We ran PET-OMat-S (machine-learned potential) on tetragonal CaLaCo₄Ge₄ (P4/mmm) and found that its elastic constant C44 is 67.02 GPa, its Hill-averaged Poisson ratio is 0.261, its isotropic aggregate V_P is 4.991 km/s, its transverse wave speed c_T in a polycrystalline solid is 2.838 km/s and its Debye temperature (elastic) is 366.3 K. We ran HSE on tetragonal RbMgSb (P4/nmm) and found that its computed bandgap is 1.64 eV. When hexagonal CsIrS₂ (P6₃/mmc) is calculated with HSE, the bulk modulus B is 76 GPa. We ran r²SCAN on KZr3O6 (Cm) and found that its V/N is 13.5 Å3/atom. When 1T-SnSe₂ is calculated with DFT-LDA (remark: doubtful: it includes the strain energy of another functional's geometry), the E − E(P21/c) is -119.5 meV atom⁻¹. When W4Fe (I4/m) (on the lattice of Cr4Fe) is calculated with BLYP, the net magnetic moment μ is 0.22 μ_B/atom. When cubic pyrochlore Ca₂Ta₂O₇ is calculated with r²SCAN, the V/N is 13.0 Å3/atom. When it is measured, the volume is 12.67 Å³/atom (diffraction). When monoclinic SrBi₂O₄ (C2/m) is calculated with r²SCAN+D3(BJ), the formation energy per atom is -1.92 eV/atom.